Simulation summary

Within r²SCAN, the LiHgAsO₄(001) surface in #63 (remark: may be polar) is found to have a surface energy of 1.30 J/m2. HgZn₁₁Mo₁₂O₄₈ in #5 was studied in r2SCANh, where its computed band gap equals 3.20 eV. Na3SbTe3 in P213 was studied in HSE06, where its computed band gap equals 2.06 eV. Ca₂MgGe₂O₇ in #113 was studied in r²SCAN, where its bulk modulus equals 85 GPa. Within r2SCAN+rVV10, the GdRhTe(100) surface in #216 is found to have a surface energy of 1.20 J/m2. Measurements on VC (NaCl type, Fm-3m) find a cohesive energy of 6.875 eV per atom. Measurements on VC (face-centred cubic, Fm-3m) find a density of 5.77 g/cm³. rock-salt VC in Fm-3m (no spin) was studied in r²SCAN, where its density equals 5.87 g/cm³, its cohesive energy equals 6.67 eV/atom and its states at Fermi level equals 0.536 per eV per atom. Within the study of adsorption in HSE06 (starting from r2SCAN's structures), the Ti₂NbGe₂(211) surface in #127 is found to have an adsorption energy of O by HSE06 of -2.844 eV. TaNi₆Al in #194 was studied in r²SCAN, where its volume equals 11.4 Å³/atom. Within r2SCAN+rVV10, NaZn₂InTe₄ in #121 is found to have a density of 4.99 g/cm³, an energy above competing phases of 59 meV/atom and a cohesive energy of 2.72 eV/atom. Within r2SCANh, BaVTeO₆ in #163 is found to have a computed least direct gap of 2.37 eV, a density of 5.14 g/cm³ and an energy above competing phases of 28 meV/atom. Within G0W0 from r2SCAN (with r2SCAN's spin-orbit coupling added), Pb₃TiO₅ in #4 is found to have a computed least direct gap by G0W0 with spin-orbit coupling of 4.07 eV and a computed excess of the least direct gap over the band gap by G0W0 with spin-orbit coupling of 0.19 eV. A lithium interstitial defect in Ca₂Zr₃O₈ in #12 was studied in r²SCAN, where its volume that one added Li atom takes up equals 1.7 Å³ and its change of the cell's net moment with one Li atom added equals 0.00 μB. Within r²SCAN, Hf₄GaC₃ in #194 is found to have a net magnetic moment of 0.00 μB/atom. Ag₂TiTeO₆ in #146 was studied in HSE06, where its computed least direct gap equals 2.48 eV and its computed band gap with spin-orbit coupling equals 2.41 eV. the Mo₂O₅(101) surface in #82 was studied in r2SCAN+U, where its surface energy equals 0.66 J/m2. Mg₄Cu in #127 was studied in r²SCAN, where its shear modulus equals 22 GPa and its Young's modulus equals 57 GPa. Measurements on BaBe(PO4)F (P1) find a volume of 12.49 Å³/atom (diffraction). BaBe(PO₄)F in #9 was studied in r²SCAN, where its volume equals 12.4 Å³/atom. Y₇Mn₈SiTe₈O₄₈ in #1 was studied in r2SCAN+U, where its bulk modulus equals 142 GPa. Mg8CoPd40Sb7 in I4/mmm was studied in r²SCAN (remark: the magnetic order is undecided), where its net magnetic moment equals 0.05 μB/atom. Within r²SCAN, the Cr₃AlC₂(101̄2) surface in #194 is found to have a work function of 4.29 eV. Na on Cd's site in Mg2Cd2TeSe3 in C2 was studied in the study of a defect (r2SCAN+rVV10, against HSE06's band edges, with one trapped carrier's self-interaction removed), where its defect's formation energy in mid-gap, under the growth that favours it equals 0.71 eV and its defect's formation energy in mid-gap on its cheapest site, under the growth that favours it equals 0.71 eV. the Sc₂AgAl(001) surface in #123 was studied in r2SCAN+rVV10, where its surface energy equals 1.62 J/m2. Ca₈La₈Mn₇Fe₈GeO₄₈ in #1 was studied in r2SCAN+U, where its net magnetic moment equals 0.76 μB/atom. The sulfur self-interstitial in As₄S₅ in #11 was studied in the study of a defect in DD-RSH-CAM (on r2SCAN+rVV10's structures), where its defect's donor level by DD-RSH-CAM, below the conduction-band bottom equals 2.40 eV, its defect's acceptor level by DD-RSH-CAM, above the valence-band top equals 2.75 eV and its defect's deepest level by DD-RSH-CAM, from the nearer band edge equals 0.55 eV.